As measured, In2Si2O7 (C2/m) has a volume of 11.89 Å³/atom (300 K, diffraction). When In2Si2O7 [C2/m] is calculated with PET-OMAD-S (machine-learned potential), the volume is 12.1 Å³/atom.
We ran r2SCAN on InAl2NAs2 [I-4m2] (+2% biaxial strain parallel to (001)) and found that its lattice constant a is 3.900 Å, its lattice constant c is 15.29 Å, its density is 4.750 g/cm³, its mean distance to the nearest neighbour is 2.274 Å, its shortest distance from In to its first shell of neighbours is 2.569 Å and its longest distance from In to its first shell of neighbours is 2.569 Å.
We ran HSE06@PBE on α-BeSO4 and found that its calculated band gap is 9.02 eV.
When NaSn [P4/mmm] is calculated with PBEsol (remark: doubtful: the k-mesh, or the interpolation on it, may be too coarse), the density of states within about 0.2 eV of the Fermi level is 0.444 states/eV per atom.
When WMoN2 [P3m1] is calculated with r2SCAN, the calculated band gap is 0.00 eV.
When Ba2ZnN2 [I4/mmm] is calculated with PBE, the electron effective mass is 0.78 m_e.
We ran PBEsol on BaHgO2 [R-3m] (-1% biaxial strain parallel to (0001)) and found that its bulk modulus is 55 GPa.
We ran rev-vdW-DF2 on LiCd2P2 [I4/mmm] (at the lattice parameters of LiCu2P2) and found that its density of states within about 0.2 eV of the Fermi level is 0.369 states/eV per atom.